Computed values

Crystal; Symmetry; Functional; Volume [Å³/atom]; expt.
Mg₃O₂Se₄Zn₃; R32; SCAN; 19.4; -
Al₅Ir₄Nb; P4/mmm; SevenNet-l3i5 (machine-learned potential); 14.5; -
AlN; P6̄m2; optPBE-vdW; 12.6; AlN (P63mc): volume 10.43 Å³/atom (diffraction)
Co₂NiPd; P6̄m2; DFT (PBEsol); 11.6; -
LiTe₂Ti; P3̄m1; DFT (PBEsol); 22.3; -
Ag₃Au₅Li₃; Cm; DFT (PBEsol); 15.9; -
BaO₆PtTe; P312; r²SCAN+rVV10; 15.3; -
LaSc5Rh4; P4/mmm; r2SCAN meta-GGA; 19.2; -
CuHfNi₂; I4/mmm; PET-OMat-S (machine-learned potential); 13.3; -
CdIn₃Mg₄; P4/mmm; r2SCAN meta-GGA; 22.2; -
ThRuSi3; I4mm; r2SCAN meta-GGA; 17.7; -
Bi₂O₇Si₂; C2/m; DFT (PBEsol); 13.9; -